1. V₄NF₅ [I4₁/amd]: r2SCAN+U V/N 12.1 Å³ per atom
2. CsAlI4 [P21/c]: HSEsol V/N 48.6 Å³ per atom
3. rhombohedral WS₂: r2SCAN+D4 V/N 18.2 Å³ per atom [expt.: volume = 17.74 Å³/atom (diffraction)]
4. ordered Ge₀.₅Si₁.₅MoN₄ [Pm]: r²SCAN V/N 10.8 Å³ per atom
5. Ir₃FeZr₈ [C222]: r²SCAN V/N 20.1 Å³ per atom
6. Be₂CaN₂ [Pnma]: r²SCAN V/N 9.0 Å³ per atom [expt.: Be2CaN2 (I4/mcm): volume = 10.64 Å³/atom (diffraction)]
7. HfZnN₂ [P6₃mc]: r²SCAN V/N 12.1 Å³ per atom
8. alpha-NaNH2 [Fddd]: r²SCAN V/N 11.2 Å³ per atom [expt.: volume = 11.79 Å³/atom (diffraction)]
9. skutterudite RhAs₃: GGA-PBE V/N 19.6 Å³ per atom [expt.: volume = 18.86 Å³/atom (diffraction)]
10. InTlI₂ [Amm2]: optB86b-vdW V/N 37.7 Å³ per atom
11. Li₅KS₃ [C2/m]: GGA-PBE V/N 19.3 Å³ per atom
12. ZrNH [F4̄3m]: r²SCAN V/N 10.5 Å³ per atom
13. VCsI₃ [P6₃/mmc]: r2SCAN+U+rVV10 V/N 38.5 Å³ per atom [expt.: volume = 38.72 Å³/atom (diffraction)]
14. CoEr₂Ge₂ [C2/m]: r²SCAN V/N 19.1 Å³ per atom
15. BaSi3P2S4 [P21]: r2SCAN+rVV10 V/N 22.7 Å³ per atom
16. nordenskiöldine (CaSnB₂O₆): GGA-PBE V/N 11.4 Å³ per atom [expt.: volume = 10.96 Å³/atom (diffraction)]
17. ZrRb₂O₃ [C2/m]: r2SCAN+rVV10 V/N 16.8 Å³ per atom
18. Ba3Re2O9 [R-3m]: r²SCAN V/N 14.0 Å³ per atom
19. NiAgSr₃O₅ [Imm2]: r²SCAN V/N 14.8 Å³ per atom
20. IrSr₃N₃ [P6₃/m]: GGA-PBE V/N 19.7 Å³ per atom
21. KIr3Te6 [R-3], no spin: r2SCAN+rVV10 V/N 31.9 Å³ per atom
22. Rb2PtH6 [Fm-3m]: r²SCAN V/N 17.1 Å³ per atom
23. SnMn₂S₄ [Cmmm]: r²SCAN V/N 20.1 Å³ per atom
24. Hg₂SO₄ [I4̄m2]: r²SCAN V/N 18.5 Å³ per atom [expt.: Hg2SO4 (P2/c): volume = 16.61 Å³/atom (diffraction)]